rhombohedral boron nitride, uniaxially strained by +2% along [11-20] by r²SCAN+rVV10 → a 2.507 Å, unit cell dimension c 9.682 Å, crystallographic density Dx 2.319 g/cm^3, mean NN distance 1.445 Å, shortest N–X distance (X in the first shell) 1.445 Å, maximum first-shell N–neighbour separation r_max 1.462 Å; vs experiment: unstrained BN (r-BN, R3m): a = 2.504, c = 10.01 Å, density 2.29 g/cm³
NbW2Mo (Fm-3m) by r2SCAN → a 6.383 Å, crystallographic density Dx 14.22 g/cm^3, mean NN distance 2.764 Å
SrPdRuGe2 (F222) by PBEsol → a 5.907 Å, lattice parameter b 5.908 Å, unit cell dimension c 10.80 Å, crystallographic density Dx 7.763 g/cm^3, mean NN distance 2.623 Å, average distance from Ru to its 4 nearest neighbors 2.463 Å
Rb2VF4 (I4/mmm) by r2SCAN → a 4.158 Å, unit cell dimension c 13.83 Å, crystallographic density Dx 4.137 g/cm^3, mean NN distance 2.287 Å
Hf5GaN4 (I4/m), 6 GPa by r2SCAN → a 7.373 Å, unit cell dimension c 4.700 Å, crystallographic density Dx 13.23 g/cm^3, mean NN distance 2.233 Å, ⟨d⟩ from the Ga site to its 6 NNs 2.446 Å
BaLaTi2O6 (P4/mmm) by r2SCAN → a 3.970 Å, unit cell dimension c 7.905 Å, crystallographic density Dx 6.237 g/cm^3, mean NN distance 2.132 Å
corundum-type V2O3 (R-3c) by r2SCAN → a 4.973 Å, unit cell dimension c 14.01 Å, crystallographic density Dx 4.976 g/cm^3, mean NN distance 1.970 Å, average distance from V to its 6 nearest neighbors 2.018 Å; vs experiment: a = 4.952, c = 14.003 Å (corundum, single crystal, metallic phase), density 5.01 g/cm³ (rhombohedral, X-ray density)
ordered Hf0.5Ti0.5Fe2 (F-43m) by r2SCAN (remark: doubtful) → a 6.935 Å, crystallographic density Dx 8.958 g/cm^3, mean NN distance 2.591 Å
palladium diarsenide (PdAs2) (C2/c) by r2SCAN → a 7.157 Å, lattice parameter b 6.208 Å, unit cell dimension c 6.224 Å, crystallographic density Dx 7.121 g/cm^3, mean NN distance 2.442 Å, angle between the a and c axes of the conventional cell 120.2 degrees; vs experiment: PdAs2 (pyrite, Pa-3): density 7.935 g/cm³ (298 K)
FeCo4Mn (P6/mmm) by PBEsol (remark: doubtful) → a 3.903 Å, unit cell dimension c 4.842 Å, crystallographic density Dx 9.006 g/cm^3, mean NN distance 2.309 Å, shortest Mn–X distance (X in the first shell) 2.421 Å, maximum first-shell Mn–neighbour separation r_max 2.569 Å
ordered In0.25Al0.75As (P3m1) by r2SCAN → a 4.077 Å, unit cell dimension c 13.45 Å, crystallographic density Dx 4.250 g/cm^3, mean NN distance 2.480 Å
Sc2MnAuC (P4/mmm), 4 GPa by r2SCAN (remark: not the ground state) → a 4.488 Å, unit cell dimension c 3.885 Å, crystallographic density Dx 7.509 g/cm^3, mean NN distance 2.268 Å, shortest C–X distance (X in the first shell) 1.943 Å, maximum first-shell C–neighbour separation r_max 1.943 Å
SnSSe (I4_1md), uniaxially strained by +1.5% along [110] by r2SCAN → a 7.596 Å, unit cell dimension c 10.64 Å, crystallographic density Dx 4.970 g/cm^3, mean NN distance 2.623 Å, shortest S–X distance (X in the first shell) 2.589 Å, maximum first-shell S–neighbour separation r_max 2.612 Å
SnMo2S5Se (Cm), under biaxial strain of -3% in the (001) plane by r²SCAN+rVV10 → a 13.35 Å, lattice parameter b 3.242 Å, unit cell dimension c 8.860 Å, crystallographic density Dx 5.082 g/cm^3, mean NN distance 2.448 Å, shortest Mo–X distance (X in the first shell) 2.365 Å
alpha-vanadium(V) oxide, under biaxial strain of -0.5% in the (001) plane by r2SCAN → a 3.523 Å, lattice parameter b 11.46 Å, unit cell dimension c 4.421 Å, crystallographic density Dx 3.383 g/cm^3, mean NN distance 1.684 Å, shortest O–X distance (X in the first shell) 1.573 Å; vs experiment: V2O5 (Pmmn): a = 3.562 Å (12 K, X-ray powder diffraction, on the paper's own axes); unstrained V2O5 (rhombic, Pmmn): density 3.357 g/cm³ (291 K)
LiC2HO2 (P-1), uniaxially strained by +1.5% along [100] by r2SCAN → a 3.374 Å, lattice parameter b 4.924 Å, unit cell dimension c 7.413 Å, crystallographic density Dx 1.806 g/cm^3, mean NN distance 1.315 Å, shortest Li–X distance (X in the first shell) 1.933 Å; vs experiment: LiC2HO2 (P-1): a = 3.339, b = 4.93, c = 7.474 Å (120 K, X-ray diffraction, on the paper's own axes)
tetragonal barium tungstate, 4.5 GPa by r2SCAN → a 5.554 Å, unit cell dimension c 12.31 Å, crystallographic density Dx 6.738 g/cm^3, mean NN distance 1.929 Å, shortest W–X distance (X in the first shell) 1.779 Å, maximum first-shell W–neighbour separation r_max 1.779 Å; vs experiment: BaWO4 (I41/a) at ambient pressure: a = 5.604, c = 12.708 Å (X-ray powder diffraction); BaWO4 (tetragonal, I41/a) at ambient pressure: density 6.4 g/cm³
CsAlSe3 (Cc) by HSE06 (remark: doubtful: two programs disagree under PBEsol) → a 8.373 Å, maximum first-shell Cs–neighbour separation r_max 4.070 Å
MnIr3 (Pm-3m) by r2SCAN → a 3.814 Å, crystallographic density Dx 18.91 g/cm^3, mean NN distance 2.697 Å
Rb2NaAgTiSe4 (C222) by r2SCAN → a 6.832 Å, lattice parameter b 13.72 Å, unit cell dimension c 6.075 Å, crystallographic density Dx 3.880 g/cm^3, mean NN distance 2.751 Å
ordered In0.5Ga0.5Sb (P3m1) by r2SCAN → a 4.491 Å, unit cell dimension c 22.03 Å, crystallographic density Dx 5.540 g/cm^3, mean NN distance 2.721 Å
ordered AlP0.25As0.25Sb0.5 (R3m) by HSE06 → a 4.151 Å, unit cell dimension c 40.81 Å, crystallographic density Dx 3.742 g/cm^3, mean NN distance 2.495 Å, shortest Sb–X distance (X in the first shell) 2.598 Å, maximum first-shell Sb–neighbour separation r_max 2.659 Å
tantalum tetrafluoride (TaF4) (I4/mmm), under biaxial strain of -2% in the (001) plane by r²SCAN+D3(BJ) → a 3.984 Å, unit cell dimension c 7.845 Å, crystallographic density Dx 6.855 g/cm^3, mean NN distance 1.931 Å, shortest F–X distance (X in the first shell) 1.891 Å, maximum first-shell F–neighbour separation r_max 1.992 Å
MoP2 (C2/m), at 9 GPa by r2SCAN → a 8.368 Å, lattice parameter b 3.109 Å, unit cell dimension c 7.405 Å, crystallographic density Dx 6.244 g/cm^3, mean NN distance 2.359 Å, shortest P–X distance (X in the first shell) 2.163 Å; vs experiment: MoP2 (C2/m): c = 7.472 Å (X-ray diffraction, on the paper's own axes)